Computed values

elpasolite Cs₂NaYCl₆; DFT (PBEsol) (remark: without LO-TO splitting); highest phonon wavenumber at q = 0 (without LO–TO splitting) 285 cm-1; vs experiment: highest zone-centre phonon = 285 cm⁻¹ (Raman spectroscopy)
Pb₇Bi₄Se₁₃ (space group No. 12), +1% [100] uniaxial strain, lateral dimensions fixed; DFT (PBEsol); ⟨dNN⟩ 2.896 Å; distance from selenium to the closest atom in its first coordination shell 2.779 Å; distance from Se to its farthest first-shell neighbor 3.613 Å